We ran MACE-MPA-0 (machine-learned potential) on ordered Ge0.5Si0.5O2 in I-4 (-1% [100] uniaxial strain) and found that its mean atomic volume is 16.1 Å^3/atom.
We ran PBE+D3(BJ) on SnO in Pmn21 (remark: doubtful) and found that its b is 5.722 Å, its unit cell dimension c is 3.867 Å and its longest O bond length in the first coordination shell is 2.169 Å.
When CuBiO2 in P4mm is calculated with vdW-DF-cx (remark: doubtful: it includes the strain energy of another functional's geometry), the E_f is -0.81 eV atom⁻¹.
When MgO is calculated with GW (G0W0@PBE), the calculated bandgap energy is 7.22 eV. Measurements on MgO (Fm-3m) find a band gap of 7.7 eV (approximate).
We ran PBE on Zr2Ti2VN5 in R-3m (remark: doubtful: it includes the strain energy of another functional's geometry) and found that its E_f is -1.53 eV atom⁻¹.
We ran PBE+D3(BJ) on ordered BiSbS1.5Te1.5 in Cm (+1.5% [010] uniaxial strain) and found that its mean atomic volume is 28.8 Å^3/atom.
When ZnCo2Ge in Fm-3m is calculated with PBEsol, the mean magnitude of the group velocity on the Fermi surface is 2.663 10⁵ m/s and the max. atomic spin moment m_s is 0.099 μB.
When NaAgFBr in R3m is calculated with PET-MAD-S 1.6 (machine-learned potential) (remark: without LO-TO splitting), the ω_max(Γ) is 202 cm⁻¹.
We ran PBE+D3(BJ) on 1T-SnSe2 (+0.5% [11-20] uniaxial strain) and found that its mean atomic volume is 25.6 Å^3/atom. Experiment gives unstrained SnSe2 (P-3m1) a volume of 25.64 Å³/atom (diffraction).
When Al3GaO6 in R3 (+1% biaxial strain in the (0001) plane) is calculated with PBEsol, the lattice parameter a is 4.881 Å, the unit cell dimension c is 13.05 Å, the theoretical density is 4.565 g/cc, the mean NN distance is 1.884 Å, the distance from oxygen to the closest atom in its first coordination shell is 1.878 Å and the longest O bond length in the first coordination shell is 2.104 Å.
We ran PBE+D3(BJ) on HfSSe in P3m1 and found that its E_f is -1.52 eV atom⁻¹.
We ran MACE-MPA-0 (machine-learned potential) on TiNbVN3 in Imm2 and found that its mean atomic volume is 9.7 Å^3/atom.
We ran CHGNet 0.3.0 (machine-learned potential) on Ti4CN3 in Cmmm (-1% biaxial strain in the (001) plane) and found that its total energy per atom referenced to zero strain is 2.012 meV per atom and its mean in-plane normal stress in the tension-positive convention is -3.301 GPa.
We ran PBEsol on Cu3Au-type Au3Pd and found that its theoretical density is 17.45 g/cc, its mean NN distance is 2.863 Å, its lattice parameter a is 4.048 Å and its mean bond length between the Pd site and its 12 nearest neighbours is 2.863 Å.
When a 2D form of ordered Hf0.5Zr0.5SnSe4 (uniaxial ε = -1.2% along the shortest lattice translation) is calculated with optB88-vdW, the 2D uniaxial stress σ (positive in tension) is -0.768 N/m.
We ran PET-OMAD-S (machine-learned potential) on L12 Pd3Pt in Pm-3m and found that its bulk modulus K is 220 GPa.